Q: What does DFT-PBE give for W2Co2BP [Pmn2_1, orthorhombic] (remark: doubtful: it includes the strain energy of another functional's geometry)?
A: The E_f is -0.41 eV per atom.

Q: What does DFT-PBE give for Al2In2GaP3As2 [Pm, monoclinic] (remark: doubtful: it includes the strain energy of another functional's geometry)?
A: The E_f is -0.37 eV per atom.

Q: What does MACE-MPA-0 (machine-learned potential) give for HfSiO4 (hafnium(IV) silicate) [I4_1md, tetragonal]?
A: The E_f is -3.09 eV per atom.
Experimentally, HfSiO4 (hafnon (zircon structure), I41/amd) has a formation enthalpy of -2050.6 kJ/mol (298 K, drop solution calorimetry).

Task: estimate the MACE-MPA-0 (machine-learned potential) result for GeO2 (germanium(IV) oxide) [P1, triclinic].
Answer: E_f -1.76 eV per atom
Measurements on GeO2 (phase not stated) find a formation enthalpy of -580 kJ/mol (298 K).

Q: What does PBEsol+D3 give for Pb3Ge2Si [P3m1, trigonal] (remark: doubtful: it includes the strain energy of another functional's geometry)?
A: The E_f is 0.35 eV per atom.

Task: estimate the SevenNet-l3i5 (machine-learned potential) result for K2AgSb [Cmcm, orthorhombic].
Answer: E_f -0.43 eV per atom

Task: estimate the DFT-PBE result for MgY2NiAg [Cmmm, orthorhombic].
Answer: E_f -0.37 eV per atom

Q: What does DFT-PBEsol give for Mg6ZnCdO8 [Cm]?
A: The E_f is -2.33 eV per atom.

Q: What does RPBE give for β-gallium sesquioxide [C2/m, monoclinic] (remark: doubtful: it includes the strain energy of another functional's geometry)?
A: The E_f is -1.62 eV per atom.
In the lab, Ga2O3 (C2/m) shows a formation enthalpy of -1089 kJ/mol (298 K, Kubaschewski thermochemical tables).

Task: estimate the DFT (r2SCAN) result for ThCoSn [P-62m, hexagonal].
Answer: E_f -0.45 eV per atom

Q: What does PBE+D3(BJ) give for a two-dimensional crystal of HfZrNbS6 [Cm, monoclinic] (1L)?
A: The E_f is -1.38 eV per atom.

Task: estimate the MACE-MPA-0+D3(BJ) (machine-learned potential) result for a two-dimensional crystal of In2TeSe.
Answer: E_f -0.31 eV per atom

Q: What does PBEsol+D3 give for In6P2As3Sb [Cm]?
A: The E_f is -0.17 eV per atom.

Q: What does DFT-PBE give for Mg3Al2O6 [R3m, rhombohedral] (remark: doubtful: it includes the strain energy of another functional's geometry)?
A: The E_f is -2.72 eV per atom.

Q: What does PET-OMat-S (machine-learned potential) give for Fe2P (diiron phosphide) [P-62m, hexagonal]?
A: The E_f is -0.48 eV per atom.
Measurements on it find a formation enthalpy of -160.3 kJ/mol (298 K, relative to white phosphorus).

Q: What does DFT (r2SCAN) give for MoSiC2 [P3m1, trigonal]?
A: The E_f is 0.13 eV per atom.